Computed values

Task: estimate the PET-OMat-S (machine-learned potential) result for tetragonal VF2Cl (space group P4/mmm) (+1% biaxial strain in the (110) plane).
Answer: volume per atom 19 Å3/atom

Q: What does DFT-PBE give for a sheet of VSnSe4 (remark: doubtful)?
A: The DOS near EF (about ±0.2 eV) is 0.473 states/eV per atom, the spin polarization P close to the Fermi level is 56.38 % and the largest on-site spin moment is 0.873 μ_B.

Task: estimate the HSE06@PBE result for rhombohedral BiGaO3 (space group R3c) (-2.25% biaxial strain in the (0001) plane, other dimensions held).
Answer: theoretical band gap 4.3 eV

Q: What does WC give for tetragonal PbFBr (space group P4/nmm) (remark: doubtful: it relaxed to a cell whose proportions differ from the given one's by over 8%)?
A: The electron band mass is 0.39 m_0.

Task: estimate the WC result for VRuS4 (space group P21/c) (at 5 GPa).
Answer: net spin moment 0.5 μB per atom

Task: estimate the MACE-MPA-0 (machine-learned potential) result for orthorhombic Sb3InO4Te2 (space group Amm2) (at 8 GPa).
Answer: volume per atom 17 Å3/atom

Task: estimate the WC result for monoclinic Mo4S7Se (space group Cm) (remark: doubtful).
Answer: electron band mass 0.56 m_0

Q: What does DFT-PBEsol give for orthorhombic KCoO2 (space group Cmme) (+2% biaxial strain in the (110) plane) (remark: doubtful)?
A: The theoretical band gap is 0.5 eV.

Task: estimate the GW (G0W0 from PBE) result for Mg2SiO4 (space group I4/mmm).
Answer: theoretical band gap 5.8 eV
Experiment gives Mg2SiO4 (forsterite, Pnma) a band gap of 8.7 eV (300 K, normal-incidence specular reflectance).

Q: What does DFT-PBEsol give for rhombohedral Y4Ti3SnO14 (space group R-3m) (+3% shear strain between [1-100] and [11-20])?
A: The electron band mass is 1.48 m_0.

Task: estimate the PBE+D3(BJ) result for orthorhombic HfZrSi2O8 (space group Amm2) (at 1.5 GPa).
Answer: unit cell dimension a 3.614 angstrom, unit-cell edge length b 6.035 angstrom, c 11.85 angstrom, density 5.834 g/cc, average nearest-neighbor distance 1.863 angstrom and minimum first-shell distance around O 1.719 angstrom

Q: What does DFT-PBE give for tetragonal Sr2RuNbO6 (space group P4/mmm)?
A: The DOS near EF (about ±0.2 eV) is 0.277 states/eV per atom, the spin polarization P close to the Fermi level is -10.24 % and the largest on-site spin moment is 0.536 μ_B.

Q: What does DFT-PBEsol give for rhombohedral Co6Cu (space group R-3m) (+1% biaxial strain in the (0001) plane)?
A: The strain along the (0001) plane normal is -0.553 %.

Task: estimate the DFT-PBEsol result for trigonal PdNi6Cu2Sn3 (space group P-3m1) (-4.5% biaxial strain in the (0001) plane).
Answer: unit cell dimension a 4.003 angstrom, c 10.77 angstrom, density 10.46 g/cc, average nearest-neighbor distance 2.450 angstrom, minimum first-shell distance around Cu 2.431 angstrom and distance from copper to the furthest atom in its first coordination sphere 2.723 angstrom

Task: estimate the DFT-PBEsol result for KAgO2 (space group Cmcm) (remark: without LO-TO splitting).
Answer: highest phonon wavenumber at q = 0 (without LO–TO splitting) 591 cm⁻¹

Q: What does DFT (r2SCAN) give for monoclinic PtPd3Ge2Si2 (space group Pm) (at 6 GPa)?
A: The unit cell dimension a is 5.611 angstrom, the unit-cell edge length b is 3.518 angstrom, the c is 6.091 angstrom, the density is 9.885 g/cc, the average nearest-neighbor distance is 2.435 angstrom and the minimum first-shell distance around Pt is 2.396 angstrom.

Q: What does DFT-PBEsol give for L12 CuNi3 (remark: without LO-TO splitting)?
A: The highest phonon wavenumber at q = 0 (without LO–TO splitting) is 294 cm⁻¹.

Q: What does DFT-PBEsol give for hexagonal SiSn (space group P6_3mc)?
A: The bulk modulus B is 62 GPa.

Q: What does revPBE give for tetragonal MoRe3 (space group I4/mmm) (remark: doubtful: it includes the strain energy of another functional's geometry)?
A: The total-energy difference E − E_Pmm2 is -5.88 meV per atom.

Q: What does SevenNet-0 (machine-learned potential) give for tetragonal Sr2CeWS6 (space group P4/mmm) (at 4 GPa)?
A: The volume per atom is 24 Å3/atom.

Task: estimate the DFT-PBE result for cubic boron nitride (space group F-43m) (+1% biaxial strain in the (001) plane).
Answer: volume per atom 6 Å3/atom
In the lab, unstrained BN (F-43m) shows a volume of 5.91 Å³/atom (diffraction).

Q: What does PBE+D3(BJ) give for Nb2S2TeSe (space group R3m)?
A: The DOS near EF (about ±0.4 eV) is 0.754 states/eV per atom.

Q: What does DFT-PBE give for rhombohedral CsKCl2 (space group R-3m) (+0.5% biaxial strain in the (0001) plane)?
A: The volume per atom is 38 Å3/atom.

Q: What does DFT-PBEsol give for monoclinic Ta2As3P (space group Cm) (+2% uniaxial strain along [001]) (remark: without LO-TO splitting)?
A: The highest phonon wavenumber at q = 0 (without LO–TO splitting) is 341 cm⁻¹.